Computed values

Crystal & Space group & Case & Method & Volume [Å³/atom] & experiment \\
\hline
Mo2ReSi6 & Immm & - & r²SCAN & 13.2 & - \\
CsPd3Pb2 & P-3m1 & - & r²SCAN+rVV10 & 26.6 & - \\
MnTh2N3 & Immm & - & r²SCAN & 14.4 & - \\
Er3Ni2Bi3 & Imm2 & - & GGA-PBEsol & 23.5 & - \\
ScV4 & P4/nmm & NSP calculation & GGA-PBE & 15.5 & - \\
TlPb2Cl4F3 & C2/m & - & r²SCAN+rVV10 & 24.8 & - \\
AuInGa & F-43m & - & r²SCAN+rVV10 & 21.1 & - \\
ThTeF2 & Cmcm & - & r²SCAN+D4 & 23.4 & - \\
InOCl & P4/nmm & - & r²SCAN+rVV10 & 22.9 & - \\
ZrIn2 & I4_1/amd & - & r²SCAN & 22.1 & - \\
LiGaO2 & Fd-3m & - & r²SCAN & 8.8 & LiGaO2 (Pna21): volume = 10.75 Å³/atom (diffraction) \\
GdCo2Ge2 & I4/mmm & - & r²SCAN & 15.7 & - \\
BaAu5 & P6/mmm & - & r²SCAN & 22.2 & volume = 21.23 Å³/atom (diffraction) \\
CsHS & I4/m & - & r²SCAN+rVV10 & 25.2 & - \\
AcRh6GaGe3 & I4mm & - & r²SCAN & 17.4 & - \\
CaMgSi & P6_3/mmc & - & GGA-PBEsol & 22.0 & CaMgSi (Pnma): volume = 22.93 Å³/atom (296 K, diffraction) \\
CsIrGe & I4/mmm & - & r²SCAN & 37.6 & - \\
CuZnS2 & I-42d & - & r²SCAN & 18.4 & - \\
CuBeBr3 & C2/m & - & r²SCAN+rVV10 & 24.2 & - \\
AcCuC & C2/m & - & r²SCAN & 20.9 & - \\
AgPb7I16 & C2/m & - & rev-vdW-DF2 & 41.3 & - \\
Y2BrF5 & P2_1/c & - & r²SCAN & 15.2 & - \\
HfSeS & P2_1/m & - & r²SCAN+rVV10 & 24.0 & - \\
Th3Sn2O8 & I4/mmm & - & r²SCAN+rVV10 & 15.5 & - \\
Ba2(O2)Cl2 & C2/m & - & vdW-DF-cx & 24.3 & - \\
LaCuGa3 & I4mm & - & r²SCAN & 19.1 & volume = 19.17 Å³/atom (293 K, diffraction) \\
SrYNi4 & F-43m & - & r²SCAN & 15.7 & - \\
NaLa8H8S6 & R-3m & - & r²SCAN & 19.6 & - \\
Pt3Cd & Cmmm & - & GGA-PBE & 16.4 & - \\
WPt & Pmma & - & GGA-PBE & 15.5 & - \\
Ca2CuGaC6 & P-6m2 & - & r²SCAN & 13.7 & - \\
LiInSe2 & R-3m & - & r²SCAN+rVV10 & 21.3 & - \\